First-principles data

At the rev-vdW-DF2 level, rutile-type RuO2 shows a ΔEf of -1.18 eV atom⁻¹. As measured, it has a formation enthalpy of -305 kJ/mol. According to PBE+D3, PbO (P4/nmm) has a ΔEf of -1.11 eV atom⁻¹. In the lab, it shows a formation enthalpy of -219 kJ/mol (litharge (red), 298.15 K). According to BEEF-vdW, rhombohedral CrBr3 has a Cr spin moment of 2.91 Bohr magnetons. Experiment gives it an ordered moment of 2.74 μB (rhombohedral layered, for Cr, 6 K, neutron powder diffraction). According to RPBE, C15 LuFe2 (Fd-3m) has a ΔEf of -0.14 eV atom⁻¹. At the r2SCAN0 level, B6 Cl1 K3 O10 (R3m) shows a calculated Eg^dir of 8.07 eV. According to DFT-PBEsol, BiCu3S3 (P212121) (remark: it relaxed far from the starting structure) has a volume per atom of 17.6 Å3/atom. When it is measured, the volume is 19.26 Å³/atom (diffraction). At the DFT (r2SCAN) level, Cs5 P5 Se12 (P-4) shows a lattice constant a of 14.197 angstrom and a cell length c of 7.638 angstrom. As measured, it has a = 13.968, c = 7.546 Å (292 K, diffraction). According to DFT-PBE, chalcopyrite CdGeAs2 (I-42d) has a ΔEf of -0.10 eV atom⁻¹. When it is measured, the formation enthalpy is -64.8 kJ/mol, or -0.168 eV/atom. At the PBE0 level, CrB-type ZrNi shows a volume per atom of 16.4 Å3/atom. As measured, ZrNi (Cmcm) has a volume of 16.65 Å³/atom (diffraction). According to vdW-DF-cx, K1 Nb3 O8 (Cmcm) has a ΔEf of -2.71 eV atom⁻¹. At the r2SCANh level, C6 Cr23 (Fm-3m) shows a calculated band gap of 0.00 eV. In the lab, it shows a band gap of 0 eV (metallic, no gap). At the MS2 level, rocksalt VN shows a ΔEf of -1.16 eV atom⁻¹. In the lab, VN (Fm-3m) shows a formation enthalpy of -217.1 kJ/mol, or -1.125 eV/atom (combustion calorimetry).